First-principles data

r2SCAN run on TiHfCN (P4/mmm, no. 123) finished: V/N = 11.0 Å^3/atom
r2SCAN run on NaN3 (R-3m), at 5 GPa finished: V/N = 12.4 Å^3/atom
PBEsol run on CsO3Cl (R3m, no. 160) finished: V/N = 19.4 Å^3/atom; vs experiment: volume 19.67 Å³/atom (298 K, diffraction)
PBEsol run on L12 AgPt3 (Pm-3m) finished: V/N = 15.3 Å^3/atom; vs experiment: volume 14.83 Å³/atom (diffraction)
vdW-DF-C09 run on TiCd (P4/nmm, no. 129), +1% isotropic strain within the (001) plane finished: V/N = 18.3 Å^3/atom; vs experiment: unstrained TiCd (P4/nmm): volume 18.88 Å³/atom (diffraction)
PET-MAD-S 1.6 (machine-learned potential) run on full-Heusler LiPd2Ge, uniaxial [001] strain of -3% finished: V/N = 13.7 Å^3/atom
r2SCAN run on Ta (elemental tantalum) (Im-3m, no. 229) finished: V/N = 18.0 Å^3/atom; vs experiment: volume 18.01 Å³/atom (diffraction)
LDA run on face-centered cubic elemental lithium, +2.4% isotropic strain within the (110) plane finished: V/N = 19.2 Å^3/atom; vs experiment: unstrained Li (Fm-3m): volume 21.35 Å³/atom (diffraction)